{"formula": "Pb4Ga4GeS12", "sg": "P-421c, No. 114", "case": "+3.6% biaxial strain in the (001) plane, other dimensions held", "experimental value": "unstrained Pb4Ga4GeS12 (tetragonal, P-421c): band gap 2.35 eV (approximate)", "xc": "GW (G0W0 from PBE)", "calculated band gap [eV]": 3.16}
{"formula": "Cs2UO2Cl4", "sg": "C2/m, No. 12", "case": "+3% biaxial strain in the (010) plane", "xc": "M05", "calculated smallest direct gap [eV]": 5.061}
{"formula": "stannite Cu2HgGeS4", "sg": "I-42m, No. 121", "case": "-3% biaxial strain in the (110) plane", "experimental value": "unstrained Cu2HgGeS4 (I-42m): volume 19.84 Å³/atom (diffraction)", "xc": "r2SCAN", "volume [Å³/atom]": 19.2}
{"formula": "NaLi2AcP2", "sg": "P-3m1, No. 164", "xc": "TASK", "calculated smallest direct gap [eV]": 2.165}
{"formula": "LaGaBi2", "sg": "P6/mmm", "xc": "PBEsol", "formation energy [eV/atom]": -0.61}
{"formula": "double perovskite NaLa2TaO6", "case": "+4.5% shear strain between [010] and [001]", "xc": "PBEsol", "remark": "doubtful", "hole mass (harmonic mean over directions) [m_e]": 2.951}
{"formula": "InSc2Al4N7", "sg": "R3m, No. 160", "case": "+2% biaxial strain in the (0001) plane", "xc": "GW (G0W0 from HSE06)", "calculated band gap [eV]": 3.04}
{"formula": "BeZnSiGeAs4", "sg": "P1", "xc": "PBEsol", "electron effective mass [m_e]": 0.32}
{"formula": "AgCuAl2S4", "sg": "I-42m", "case": "at 20 GPa", "xc": "SOGGA", "volume [Å³/atom]": 16.3}
{"formula": "W2MoSe6", "sg": "P-6m2, No. 187", "case": "at 0.5 GPa", "xc": "HSE06+D3", "calculated smallest direct gap [eV]": 1.798}
{"formula": "Na3CrH6", "sg": "C2/m, No. 12", "xc": "PET-OMat-S (machine-learned potential)", "formation energy [eV/atom]": -0.16}
{"formula": "V5Ru2Fe", "sg": "I4/mmm, No. 139", "case": "-1% uniaxial strain along [001]", "xc": "r2SCAN", "mean transverse strain [%]": 0.265}
{"formula": "Mo4IrRhAl6", "sg": "P-3m1", "xc": "PET-OMAD-S (machine-learned potential)", "elastic constant C44 [GPa]": 110.7, "Poisson's ratio (Hill average)": 0.238, "longitudinal speed of sound in a polycrystal [km/s]": 6.709, "transverse speed of sound in a polycrystal [km/s]": 3.936, "elastic Debye temperature [K]": 534.8}
{"formula": "CH4N2Se", "sg": "P4/nmm, No. 129", "xc": "HSE06+D3(BJ)", "volume [Å³/atom]": 11.8}
{"formula": "Co3Cu5", "sg": "P4/mmm, No. 123", "xc": "r2SCAN", "magnetic moment [μB/atom]": 0.67}
{"formula": "Ti3Ni3GeSi2", "sg": "Imm2, No. 44", "case": "on the lattice of Ti3Pt3GeSi2", "xc": "r2SCAN", "median energy of the optical transitions [eV]": 2.399}
{"formula": "PtSSe", "sg": "P3m1, No. 156", "case": "at 6 GPa", "xc": "rev-vdW-DF2", "volume [Å³/atom]": 17.6}
{"formula": "MnN2Se2", "sg": "P-3m1", "case": "+3% biaxial strain in the (0001) plane", "xc": "rev-vdW-DF2", "density of states within about 0.2 eV of the Fermi level [states/eV per atom]": 0.243, "spin polarisation near the Fermi level [%]": -48.38, "largest spin moment on one atom [μB]": 2.909, "energy relative to the unstrained cell [meV/atom]": 4.883, "mean in-plane stress, positive in tension [GPa]": 1.270}
{"formula": "C16H12N2O8PtS4", "sg": "P-1, No. 2", "xc": "HISS+SOC", "calculated band gap [eV]": 2.27}
{"formula": "Al8P5Bi3", "sg": "Amm2, No. 38", "xc": "HSE06", "calculated smallest direct gap [eV]": 0.901, "hole mass (harmonic mean over directions) [m_e]": 0.283, "shear modulus (Hill average) [GPa]": 39.05, "Young's modulus (Hill average) [GPa]": 98.72, "Poisson's ratio (Hill average)": 0.264, "longitudinal speed of sound in a polycrystal [km/s]": 5.336}
{"formula": "Ru2Ir9Co", "sg": "P4/mmm, No. 123", "case": "+1.2% biaxial strain in the (001) plane", "xc": "PBEsol", "strain normal to the (001) plane [%]": -0.960}
{"formula": "HfTi4N5", "sg": "I4/mmm, No. 139", "case": "+1.5% uniaxial strain along [110]", "xc": "r2SCAN", "density of states within about 0.2 eV of the Fermi level [states/eV per atom]": 0.420, "energy relative to the unstrained cell [meV/atom]": 3.631, "uniaxial stress, positive in tension [GPa]": 7.398}
{"formula": "CaPbMo2O8", "sg": "I-4, No. 82", "xc": "r2SCAN", "remark": "doubtful: two programs disagree under PBEsol", "extinction coefficient at 193 nm": 0.835}
{"formula": "Hf2RuAl3", "sg": "P63/mmc, No. 194", "case": "+2.4% uniaxial strain along [11-20]", "xc": "PET-OMat-S (machine-learned potential)", "energy relative to the unstrained cell [meV/atom]": 5.514, "uniaxial stress, positive in tension [GPa]": 4.241}